Simulation summary

hexagonal AlBe (P6̄m2), at 4 GPa; DFT (LDA); a-axis length 2.656 Å; lattice parameter c 3.898 Å; density 2.510 g/cm3; average nearest-neighbor distance ⟨dNN⟩ 2.480 Å; shortest Be–neighbor distance in the first coordination shell 2.480 Å; maximum distance from Be to its first-shell neighbors 2.656 Å
ZrGeO4 (Cmmm), +2% uniaxial strain along [100]; DFT (PBEsol) (remark: without LO-TO splitting); maximum zone-center phonon frequency (no LO-TO splitting) 768 cm⁻¹; vs lab value: unstrained ZrGeO4 (I41/a): highest zone-centre phonon = 802 cm⁻¹ (powder, Raman spectroscopy)